In experiments on Te (P3221), the volume is 33.99 Å³/atom (diffraction). Calculations on trigonal Te (space group P3221) with rev-vdW-DF2 yield a volume of 33.5 Å³/atom.